First-principles data

compound; space group; system; theory; remark; result; measured
In₂GaAl₃N₆; P3m1, No. 156; Se atom occupying a N lattice site (SeN) (site 6 of 6), site fraction 1/18; r2SCAN; -; substitution energy E_sub 2.34 eV; -
rock-salt InN(110) surface; -; 6.6 Å thick; revPBE+D3(BJ); -; work function φ 4.38 eV; -
Sb2Te3; R-3m; sheet, 3 layers; PBE+D3(BJ); -; valence band maximum below the vacuum level 4.56 eV; -
HfPtSSe₃; Cm, No. 8; free-standing 2D crystal, layer count 2; r2SCAN; doubtful; valence band maximum below the vacuum level 5.62 eV; -
NbWAl₁₀; P312, No. 149; -; PBE; doubtful; average DOS within approximately ±0.4 eV of the Fermi level 0.297 states/eV per atom; -
TaMoS₂Se₂; P6̄m2, No. 187; -3% biaxial strain in the (0001) plane, indexed on the ordered cell; PBE+D3(BJ); doubtful; average DOS within approximately ±0.4 eV of the Fermi level 0.437 states/eV per atom; -
SnO₂; -; (001) thin film, approximately 8 Å thick; RPBE; -; calculated bandgap energy 0.37 eV; -
wurtzite SiC(101̄0) surface; -; H-terminated 16.1 Å slab; HSE06@PBE; -; calculated bandgap energy 3.52 eV; bulk SiC (2H, P63mc): band gap 3.3 eV (indirect)
ordered NiGe₀.₅Si₀.₅; Pmc2₁, No. 26; -; LDA; -; average DOS within approximately ±0.2 eV of the Fermi level 0.307 states/eV per atom; -
ordered In₀.₇₅Ga₀.₂₅Sb; P4̄3m, No. 215; -; revPBE; -; calculated bandgap energy 0.00 eV; -
Ga2TeSe; P63mc; neutral Te-on-Se antisite, 72-atom cell; HSE06@PBE; -; "calculated widest band gap in the vicinity of the Fermi level 1.075 eV; calculated HOMO-LUMO gap 1.075 eV"; GaTe0.5Se0.5 (alloy, monoclinic, C2/m): band gap 1.8 eV (nanostructure, photoluminescence)
Sn₂NBr; Pmn2₁, No. 31; -; PBE0@PBE; -; calculated lowest direct bandgap 1.389 eV; -
BaSrNiWO₆; F4̄3m, No. 216; -; PET-OMat-S (machine-learned potential); -; maximum zone-centre vibrational frequency of the computational cell 806.4 cm⁻¹; -
GaAl₂NP₂(100) surface; I4̄m2, No. 119; 5.5 Å thick; MACE-MPA-0 (machine-learned potential); -; E_surf 0.94 J/m^2; -
CoPtNi₂Si₄; P2₁/m, No. 11; -; PBEsol; doubtful: it includes the strain energy of another functional's geometry; ΔH_f -0.62 eV per atom; -
ordered Mg₀.₅Zn₀.₅Al₂O₄; F4̄3m, No. 216; -; SevenNet-0 (machine-learned potential); -; atomic volume 9.7 Å³ per atom; -
ReSTe(001) surface; F4̄3m, No. 216; 10.0 Å thick; PET-OMAD-S (machine-learned potential); -; E_surf 0.55 J/m^2; -
Sb₂SeTe₂; -; As atom occupying a Te lattice site (AsTe) (6-fold site) in a sheet, x_As = 25%; PBEsol; -; "thickness between the outermost atoms 7.156 Å; mean dopant–neighbour distance over the 6 closest atoms 2.959 Å; per-atom area change ΔA/A_0 -3.315 %"; -
SnSe₂(110) surface; I4̄2d, No. 122; 17.8 Å thick; PW91; -; calculated bandgap energy 1.10 eV; bulk SnSe2 (1T layered hexagonal (trigonal), P-3m1): band gap 1.21 eV (77.6 K, scanning tunneling spectroscopy)
InGaNAs(112̄0) surface; R3m, No. 160; 5.6 Å thick; PBE; -; valence band maximum below the vacuum level 4.94 eV; -
BiSbSeTe₂; R3m, No. 160; -; PET-OMat-S+D3(BJ) (machine-learned potential); -; atomic volume 30.6 Å³ per atom; -
ordered InSe₀.₇₅S₀.₂₅; C2/m, No. 12; -; r2SCAN+D3(BJ); -; ΔH_f -0.68 eV per atom; -
ordered TiSi₀.₅Ge₁.₅; P2/c, No. 13; -; PBEsol; -; average DOS within approximately ±0.4 eV of the Fermi level 0.368 states/eV per atom; -
wurtzite AlN; P63mc; neutral N interstitial, under -0.5% of biaxial strain in the (0001) plane, 36-atom cell; PBEsol; -; displacement d_max of the most displaced host atom 0.713 Å; -